Within DFT-PBEsol, monoclinic LuBS3 (C2/m, monoclinic) is found to have an average volume per atom of 17 Å³/atom.
Within DFT (r2SCAN), triclinic ScIn2AuO6 (P-1, triclinic) is found to have an average volume per atom of 12 Å³/atom.
Within HISS, VCu5 (Cmmm) (remark: not the ground state; doubtful: the cell isn't fully relaxed) is found to have a magnetic moment per atom of 0.5 μB/atom.
Within MACE-MPA-0 (machine-learned potential), orthorhombic TaMo4N5 (Amm2, orthorhombic) is found to have an average volume per atom of 10 Å³/atom.
tetragonal CuAgHgSnS4 (I-4, tetragonal) (ε_biax = +0.75% in the (001) plane) was studied in hybrid DFT (HSE06), where its theoretical band-gap energy equals 0.9 eV.
Within DFT (r2SCAN), tetragonal CaBe2PAs (I4mm, tetragonal) is found to have an average volume per atom of 17 Å³/atom.
rhombohedral TaPdS2 (R-3m, rhombohedral) was studied in AM05, where its resistivity–mean free path product in the basal plane equals 17.46 10⁻¹⁶ Ω m² and its ρλ along the c-axis equals 50.93 10⁻¹⁶ Ω m².
In experiments on unstrained Cs2NaAlF6 (R-3m), the volume is 16.46 Å³/atom (diffraction). elpasolite-type Cs2NaAlF6 (ε_biax = -2% in the (001) plane) was studied in hybrid DFT (HSE06), where its average volume per atom equals 16 Å³/atom.
stannite-type Cu2CdSiTe4 was studied in DFT (r2SCAN), where its Hill-averaged shear modulus G_H equals 24.04 GPa, its VRH Young's modulus equals 63.79 GPa, its c11 equals 87.61 GPa, its c12 equals 56.34 GPa and its c13 equals 49.90 GPa.
RbNa2H3 (Immm) (+0.75% uniaxial strain along [001]) was studied in DFT-PBEsol, where its lowest Γ-point phonon frequency excluding acoustic modes (imaginary reported as negative) equals 73.42 1/cm.
Within BEEF-vdW, rhombohedral MgSnSe2 (R-3m, rhombohedral) is found to have an E_form of -0.8 eV per atom.
tetragonal BaCu2O4 (I4_1/a, tetragonal) was studied in hybrid DFT (HSE06) (remark: doubtful), where its direction-averaged hole mass m_h (harmonic mean) equals 2.071 m_e.
tetragonal Ca3Ti2O7 (I4/mmm, tetragonal) was studied in DFT-PBEsol, where its lowest Γ-point phonon frequency excluding acoustic modes (imaginary reported as negative) equals -86.33 1/cm.
CaCo2SiSn (I4mm) was studied in DFT (r2SCAN) (remark: without LO-TO splitting), where its highest phonon wavenumber at q = 0 (without LO–TO splitting) equals 401 1/cm.
Within DFT-PBEsol, Mg2Pb2S3Se (R3m) is found to have a conduction-band effective mass of 0.52 m_e.
tetragonal LaRh2PtB (P4/mmm, tetragonal) was studied in DFT-PBEsol, where its resistivity–mean free path product in the basal plane equals 45.37 10⁻¹⁶ Ω m², its ρλ along the c-axis equals 69.69 10⁻¹⁶ Ω m², its Poisson's ratio ν_H in the Hill approximation equals 0.359, its speed of sound (longitudinal, polycrystalline) equals 4.730 km/s, its speed of sound (shear waves, polycrystal) equals 2.216 km/s and its Θ_D (elastic) equals 297.9 K.
Within DFT-PBEsol, orthorhombic CaSe3 (Cmcm, orthorhombic) is found to have an E_form of -0.8 eV per atom.
Y3LuO6 (P3m1) was studied in DFT-PBEsol, where its directionally averaged long-wavelength refractive index equals 2.129 and its extraordinary minus ordinary refractive index equals -0.040.
Within hybrid DFT (HSE06), trigonal InAl3N2As2 (P3m1, trigonal) (external pressure of 20 GPa) is found to have a theoretical band-gap energy of 0.0 eV.
Ir5Pt (Cmmm) (+1% biaxial strain in the (001) plane) was studied in DFT-PBEsol, where its average volume per atom equals 14 Å³/atom.
tetragonal LaY2HfO (P4/mmm, tetragonal) was studied in SevenNet-0 (machine-learned potential) (remark: doubtful: it relaxed to a cell whose proportions differ from the given one's by over 8%; without LO-TO splitting), where its highest phonon wavenumber at q = 0 (without LO–TO splitting) equals 154 1/cm.
triclinic Sb2SnSe5 (P1, triclinic) was studied in r²SCAN+D3(BJ), where its average volume per atom equals 33 Å³/atom.
Within HSE06+D3(BJ), monoclinic TaOBr2I (C2/m, monoclinic) is found to have a theoretical band-gap energy of 2.2 eV.
Within PBEsol+SOC, Na2RuClBr5 (I4mm) is found to have a magnetic moment per atom of 0.2 μB/atom.
Within DFT (r2SCAN), trigonal Ba3P2O2Se6 (P-3m1, trigonal) (+1.5% biaxial strain parallel to (0001), zero out-of-plane strain) is found to have a ΔE vs. the undeformed cell of 2.195 meV/atom and a direction-averaged in-plane stress σ_ip (positive for tension) of 0.802 GPa.
tetragonal Be2SnSiAs4 (I-4, tetragonal) (ε_biax = +0.8% in the (110) plane) was studied in hybrid DFT (HSE06), where its theoretical direct band gap equals 1.629 eV, its ΔE vs. the undeformed cell equals 1.421 meV/atom and its direction-averaged in-plane stress σ_ip (positive for tension) equals 1.377 GPa.
In2BiSbO8 (Immm) was studied in MACE-MPA-0 (machine-learned potential), where its E_form equals -1.5 eV per atom.
cubic Na3AgBr3I (Pm-3m, cubic) was studied in PBE0, where its average volume per atom equals 28 Å³/atom.
hexagonal Ru5Ir (P-62m, hexagonal) was studied in DFT-PBEsol, where its ρλ along the c-axis equals 4.533 10⁻¹⁶ Ω m², its Poisson's ratio ν_H in the Hill approximation equals 0.246, its speed of sound (longitudinal, polycrystalline) equals 6.712 km/s, its speed of sound (shear waves, polycrystal) equals 3.897 km/s and its Θ_D (elastic) equals 541.6 K.
monoclinic BaTa2O6 (C2/m, monoclinic) was studied in DFT (r2SCAN), where its conduction-band effective mass equals 1.11 m_e.
Within r²SCAN+SOC, TiVC (Pmn21) is found to have a theoretical band-gap energy of 0.0 eV.
Within hybrid DFT (HSE06), rhombohedral KNaSe6At2 (R3, rhombohedral) is found to have an E_form of -0.4 eV per atom.